CaAg5Mg (space group I-4m2) by DFT (LDA) → average DOS within approximately ±0.2 eV of the Fermi level 0.400 states/eV per atom
hexagonal CoPt5Cu6 (space group P-62m, no. 189) by EAM (force field) → atomic volume 12.5 Å³/atom
chalcopyrite CuAlS2, ε_biax = +3% in the (110) plane by DFT (LDA) (remark: without LO-TO splitting) → top zone-centre optical mode 427 cm^-1 [lab value: unstrained CuAlS2 (I-42d): highest zone-centre phonon = 446 cm⁻¹ (single crystal, 300 K, Raman scattering)]
rhombohedral PdPt2As2 (space group R-3m, no. 166) by DFT (LDA) → average DOS within approximately ±0.2 eV of the Fermi level 0.414 states/eV per atom
orthorhombic Ta2ZrTiN4 (space group Cmmm, no. 65) by vdW-DF-C09 (remark: doubtful: the k-mesh, or the interpolation on it, may be too coarse) → average DOS within approximately ±0.2 eV of the Fermi level 0.382 states/eV per atom
tetragonal MgBeSe2 (space group I-42d, no. 122) by SG4 → ΔHf -0.92 eV atom⁻¹
monoclinic Ti2Ta3 (space group C2/m, no. 12) by DFT-HSE06 (remark: without LO-TO splitting) → top zone-centre optical mode 228 cm^-1
rhombohedral Nb2V2C3 (space group R3m, no. 160) by DFT-r2SCAN → a-axis length 3.058 Å, lattice constant c 28.95 Å, density ρ 6.880 g cm⁻³, average nearest-neighbor distance ⟨dNN⟩ 2.110 Å
TiW2NbSi4 (space group Pmm2) by DFT-HSE06 → theoretical energy band gap 0.00 eV
Cu2HgSnS4 (space group I-42m) by BEEF-vdW → lowest zone-centre optic mode frequency (negative when imaginary) 42.02 cm^-1
monoclinic MgV2O6 (space group C2/m, no. 12) by DFT-PBEsol → ΔHf -2.53 eV atom⁻¹ [lab value: formation enthalpy = -526.19 kcal/mol (298 K)]
tetragonal ordered Mg0.2Zn0.8O (space group I-4m2, no. 119) by DFT-HSE06 → theoretical lowest direct band-gap energy E_dir 2.786 eV, directionally averaged hole effective mass (harmonic mean) 0.890 m_e, Voigt–Reuss–Hill shear modulus 46.77 GPa, VRH Young's modulus 126.3 GPa, elastic constant C11 225.6 GPa, elastic constant C12 72.45 GPa [lab value: Mg0.2Zn0.8O (alloy, Fm-3m): smallest direct gap = 4.73 eV (film, abstract says band gap)]
PbSb2O6-type CaSb2O6, ε_biax = -3% in the (0001) plane by DFT-PBEsol → E(ε) − E(0) 23.88 meV per atom, average in-plane normal stress (+ tensile, − compressive) -9.616 GPa
Nb3Ta2Mo4 (space group P-3m1) by HSE12 → theoretical energy band gap 0.00 eV
tetragonal CoNi2Ga3 (space group P4/mmm, no. 123), at 2 gigapascals by DFT-PBEsol → lowest zone-centre optic mode frequency (negative when imaginary) 110.9 cm^-1
tetragonal Co2NiMgN (space group P4/mmm, no. 123) by DFT-PBEsol → compression modulus 191 GPa
Ca4AsS2Cl (space group I4/mmm) by DFT-PBEsol (remark: doubtful) → total (electronic + ionic) dielectric constant 13.2
tetragonal CaLa2Cd3 (space group P4/mmm, no. 123), in the CaLa2Zn3 lattice by DFT-r2SCAN → average nearest-neighbor distance ⟨dNN⟩ 3.205 Å, mean bond length between the Cd site and its 8 nearest neighbours 3.230 Å
hexagonal Zn3SeTe2 (space group P6_3mc, no. 186) by SOGGA → Debye temperature from elastic constants 231.6 K
SeP2O6F2 (space group P-3) by rVV10 → ΔHf -1.82 eV atom⁻¹
Al3PAs2 (space group P3m1) by RS-DDH → theoretical energy band gap 2.02 eV
monoclinic InGaBi2S2 (space group Cm, no. 8) by rVV10 → lowest zone-centre optic mode frequency (negative when imaginary) 39.98 cm^-1
rhombohedral In4Ga3P3As4 (space group R3m, no. 160) by PET-OMat-S (machine-learned potential) → lowest zone-centre optic mode frequency (negative when imaginary) 28.51 cm^-1
BaOBr (space group C2/m) by HSE06+D3 → atomic volume 26.3 Å³/atom
tetragonal ZrPtGe2 (space group P4/nmm, no. 129) by DFT-r2SCAN → ΔHf -0.66 eV atom⁻¹
monoclinic CrAs2 (space group C2/m, no. 12), uniaxial strain ∥ [001]: +4.5%, transverse dimensions constant by HSEsol → average DOS within approximately ±0.2 eV of the Fermi level 0.096 states/eV per atom, E(ε) − E(0) 26.64 meV per atom, tension-positive uniaxial stress 12.75 GPa
tetragonal Ba2HfS4 (space group I4/mmm, no. 139) by DFT-HSE06 → a-axis length 4.932 Å, lattice constant c 15.72 Å, density ρ 5.051 g cm⁻³, average nearest-neighbor distance ⟨dNN⟩ 2.664 Å [lab value: a = 4.834, c = 15.842 Å (powder X-ray diffraction)]
MoW3Ir2Cu2 (space group C222) by DFT-PBEsol → ΔHf 0.11 eV atom⁻¹
LiFeCl6 (space group P-1) by DFT-PBEsol → atomic volume 20.0 Å³/atom
NbMoCu2Al4 (space group P-4m2) by DFT-PBEsol → average DOS within approximately ±0.2 eV of the Fermi level 0.683 states/eV per atom, Voigt–Reuss–Hill shear modulus 49.22 GPa, VRH Young's modulus 132.8 GPa, elastic constant C11 187.4 GPa, elastic constant C12 178.5 GPa, elastic constant C13 96.97 GPa
Mo2GaC (space group R3m) by DFT-PBEsol → orientationally averaged ρλ figure of merit 10.96 10⁻¹⁶ Ω m², ρλ perpendicular to the c-axis 8.884 10⁻¹⁶ Ω m², c-axis resistivity–mean free path product 20.53 10⁻¹⁶ Ω m², νH 0.262, isotropic aggregate VP 6.537 km s⁻¹, shear sound speed (polycrystalline) 3.712 km s⁻¹
CdZn2S3 (space group P63mc) by DFT-r2SCAN (remark: without LO-TO splitting) → top zone-centre optical mode 345 cm^-1